Crystal  Space group  System  Functional  Remark  Result  measured
LiAg  #164  m/n superlattice, m = 3, n = 3  DFT (PBEsol)  -  density ρ 5.616 g/cm3; average nearest-neighbor distance 2.777 Å; lattice constant a 2.887 Å; lattice parameter c 14.11 Å; average distance from Li to its 12 nearest neighbors 2.916 Å; average distance from Ag to its 12 nearest neighbors 2.855 Å  LiAg (CsCl type, Pm-3m): density 5.99 g/cm³
LaGe2  P6/mmm  -  DFT (r2SCAN)  -  density of states within about 0.4 eV of the Fermi energy 0.583 states/eV per atom  -
ZrSnSe2S2  #6  m/n superlattice, m = 1, n = 1  PBE+D3(BJ)  -  calculated E_gap 0.0 eV  -
SrLaPd4Ge4  #59  m/n superlattice, m = 2, n = 2  DFT (PBE)  -  formation energy -0.8 eV per atom  -
HfSiO4  Cmmm  -  SevenNet-0 (machine-learned potential)  -  average volume per atom 10 Å³ per atom  HfSiO4 (I41/amd): volume 10.73 Å³/atom (diffraction)
ZrVSiGe  #25  -  DFT (PBEsol)  -  average volume per atom 16 Å³ per atom  -
CoTe2  -  sheet, two layers, parallel, Te over Co  DFT (PBEsol)  -  density of states within about 0.2 eV of the Fermi energy 0.665 states/eV per atom  -
CaMgCd2Cl8  P21/m  2 + 2 superlattice  PBE+D3(BJ)  -  density ρ 3.205 g/cm3; average nearest-neighbor distance 2.604 Å; lattice constant a 6.642 Å; lattice parameter b 3.842 Å; lattice parameter c 23.36 Å; conventional unit-cell parameter β 95.34 degrees  -
tungsten diselenide (WSe2)  -  sheet, 180°-twisted bilayer, Se-on-Se stacking  rev-vdW-DF2  -  calculated direct band gap 1.627 eV  -
Zr2SSeTe2  #156  -  PBE+D3(BJ)  -  density of states within about 0.4 eV of the Fermi energy 0.263 states/eV per atom  -
Ta3Sb  #223  -  DFT-LDA  -  average volume per atom 18 Å³ per atom  volume 18.24 Å³/atom (diffraction)
Bi2SeTe2  -  sheet, two layers, parallel, Te over Bi  DFT (r2SCAN)  -  valence band maximum below the vacuum level 5.3 eV  -
Ta2NbVC2  #156  m/n superlattice, m = 1, n = 1  revPBE  -  average volume per atom 13 Å³ per atom  -
TaWMo4  #65  m/n superlattice, m = 1, n = 1  DFT (r2SCAN)  -  average distance from Ta to its 8 nearest neighbors 2.775 Å  -
Ti2TaNbMo4  #11  m/n superlattice, m = 2, n = 2  DFT (PBE)  -  density of states within about 0.4 eV of the Fermi energy 1.043 states/eV per atom  -
BiSbSe3  -  sheet  DFT-LDA  -  electron affinity χ 5.3 eV  -
TaNbC2  #51  -  PET-OMat-S (machine-learned potential)  -  formation energy -0.5 eV per atom  -
ZrWN2  #187  m/n superlattice, m = 2, n = 2  DFT (PBEsol)  -  average volume per atom 11 Å³ per atom  -
LiTaNCl  #187  -  DFT (PBEsol)  -  average volume per atom 13 Å³ per atom  -
EuSrAg2As2  #164  -  DFT (PBEsol)  -  density of states within about 0.4 eV of the Fermi energy 0.758 states/eV per atom; spin polarization near the Fermi level 72.85 %; maximum spin magnetic moment on a single atom 6.579 Bohr magnetons  -
TiPdPtNiSi4  #6  m/n superlattice, m = 2, n = 2  DFT (PBE)  -  formation energy -0.5 eV per atom  -
Ti2AlC MAX phase  P63/mmc  -  SCAN  -  density of states within about 0.4 eV of the Fermi energy 0.354 states/eV per atom  -
KNbO3  Pm-3m  -  HSE06@PBE  -  calculated E_gap 3.3 eV  -
Mg2CdZnSe2S2  #12  m/n superlattice, m = 2, n = 2  DFT (PBEsol)  -  hole eff. mass (directional harmonic avg.) 0.448 mₑ  -
tungsten mononitride (WN)  #194  -  optB88-vdW  -  average volume per atom 10 Å³ per atom  WN (P-6m2): volume 10.23 Å³/atom (diffraction)
MoSeTe  -  sheet  DFT-LDA  -  calculated direct band gap 1.321 eV  -
In3GaTe2S2  #156  -  DFT-LDA  -  electron band mass 0.10 mₑ  -
molybdenum ditelluride (MoTe2)  -  sheet, bilayer, one layer rotated by 180°, Te at the hollow site  HSE06@PBE  doubtful: the step to a band edge, which was taken from another method's bands, may not hold here  electron affinity χ 3.5 eV  -
Hf3O  #182  -  revTPSS  -  calculated E_gap 0.0 eV  -
In3PAsSb  #44  -  PET-MAD-S 1.6+D3(BJ) (machine-learned potential)  -  average volume per atom 29 Å³ per atom  -
PtSSe  -  sheet, two monolayers in the same orientation, selenium above sulfur  r2SCAN+rVV10  doubtful  valence band maximum below the vacuum level 6.6 eV  -
RbNaH2O2  Pm  -  DFT (PBEsol)  -  lattice constant a 4.214 Å; lattice parameter b 4.014 Å; lattice parameter c 5.913 Å; density ρ 2.514 g/cm3; average nearest-neighbor distance 1.484 Å; conventional unit-cell parameter β 109.8 degrees  -